Simulation summary

Compound	Symmetry	Case	measured	Functional	Remark	Result
MgIn3	I4/mmm	-	-	DFT (PBE)	-	longitudinal speed of sound in a polycrystal 2.803 km/s; transverse speed of sound in a polycrystal 1.126 km/s; elastic Debye temperature 129.1 K
Ag3CuAl8	C222	-1.6% biaxial strain in the (001) plane	-	EAM (force field)	-	energy relative to the unstrained cell 1.384 meV/atom; mean in-plane stress, positive in tension -0.687 GPa
Mn3Co3Sn2	P4mm	-	-	SevenNet-l3i5 (machine-learned potential)	not the ground state; without LO-TO splitting	top optical phonon 284 cm⁻¹
KNaFeF4	I4mm	+1% uniaxial strain along [001]	-	DFT (PBEsol)	-	volume 14.8 Å³ per atom
SrCaHfMnO6	Pmmm	-	-	DFT (PBEsol)	-	volume 12.0 Å³ per atom
MoSSe	P3m1	-	-	GFN1-xTB (tight binding)	doubtful: it relaxed to a cell whose proportions differ from the given one's by over 8%	volume 19.0 Å³ per atom
STO	R3m	-	SrTiO3 (Pm-3m): volume = 11.91 Å³/atom (diffraction)	PET-OMat-S (machine-learned potential)	-	volume 12.4 Å³ per atom
GaAl5Sb3As3	P3m1	-	-	PET-OMat-S (machine-learned potential)	-	lowest optical phonon at the zone centre (negative if imaginary) 35.66 cm⁻¹
Mn5Pt3Ni2	P4/mmm	-	-	DFT (PBEsol)	-	density of states within about 0.2 eV of the Fermi level 0.644 states/eV per atom; spin polarisation near the Fermi level -29.83 %; largest spin moment on one atom 3.720 μB
ScV3As5	P-62m	at 4 GPa	-	DFT (PBEsol)	-	volume 21.6 Å³ per atom
SnSTe	P6_3mc	-	-	PBE+D3(BJ)	-	volume 25.7 Å³ per atom
InGaPAs	Cm	-0.75% uniaxial strain along [010]	-	PBE0@PBE	-	calculated band gap 1.76 eV
AlBN2	P3m1	-3% biaxial strain in the (0001) plane	-	GW (G0W0 from PBEsol)	-	calculated band gap 5.11 eV
Mg2AsBr	R3m	-	-	GW (G0W0 from PBE)	-	calculated smallest direct gap 0.988 eV
Mg2CdZnO4	P3m1	at 1.5 GPa	-	PBE+U	doubtful	static permittivity 8.1
CoNi3Al4	Im-3m	-0.5% biaxial strain in the (001) plane	-	MEAM (force field)	-	volume 11.9 Å³ per atom
NbW	Cmmm	on the lattice of VW	-	WC	-	density of states within about 0.2 eV of the Fermi level 0.491 states/eV per atom; mean Fermi velocity 9.326 10⁵ m/s
Ba2SrTi3O9	P4mm	+1.6% biaxial strain in the (001) plane	-	DFT (PBEsol)	doubtful	hole mass (harmonic mean over directions) 1.201 m_e
B2NP	R3m	-	-	PET-OMAD-S (machine-learned potential)	-	volume 8.7 Å³ per atom
MnZnSe2	P-3m1	-	-	optB88-vdW	-	net moment 1.24 μB per atom
aluminum niobate	Pbcn	-1.2% biaxial strain in the (001) plane	-	PBE0	-	calculated band gap 5.02 eV
TaMo3S8	Imm2	+0.5% uniaxial strain along [010]	-	PBE+D3(BJ)	-	lattice constant a 3.190 Å; lattice constant b 24.01 Å; lattice constant c 5.529 Å; density 5.687 g/cm³; mean distance to the nearest neighbour 2.410 Å; shortest distance from Mo to its first shell of neighbours 2.407 Å
elpasolite CLLC	-	-	-	DFT (PBEsol)	without LO-TO splitting	top optical phonon 276 cm⁻¹
BaSrTi2O6	P4/mmm	-	BaSrTi2O6 (alloy, Pm-3m): smallest direct gap = 3.96 eV (film, optical transmittance)	GW (G0W0 from PBE)	-	calculated smallest direct gap 3.452 eV
purple plague (AuAl2)	-	-	volume = 18.00 Å³/atom (diffraction)	WC	-	volume 18.3 Å³ per atom
In3AlGa2Se6	-	two-dimensional structure, +1.2% biaxial strain in its plane	-	DFT (PBEsol)	-	mean electron mass 0.17 electron masses
Zn4SnSiO8	I-4	-1% biaxial strain in the (110) plane	-	DFT (PBE)	-	calculated band gap 1.85 eV
NaLiAs2Se4	Cm	+2% uniaxial strain along [010], other dimensions held	-	DFT-LDA	doubtful	mean electron mass 0.12 electron masses
AuIn2	P-3m1	-	AuIn2 (Fm-3m): volume = 22.91 Å³/atom (diffraction)	DFT (PBEsol)	-	volume 22.4 Å³ per atom
Co2Pt2PdNi	C2/m	-0.5% biaxial strain in the (001) plane	-	BLYP	-	net moment 0.92 μB per atom
ThGa2	P6/mmm	-0.75% biaxial strain in the (0001) plane	unstrained ThGa2 (phase not stated): band gap = 0 eV (a metal, no gap)	DFT (PBEsol)	-	calculated band gap 0.00 eV
Cu2TlInSe4	I-4	-2.4% uniaxial strain along [001]	-	PET-OMAD-S (machine-learned potential)	-	volume 24.5 Å³ per atom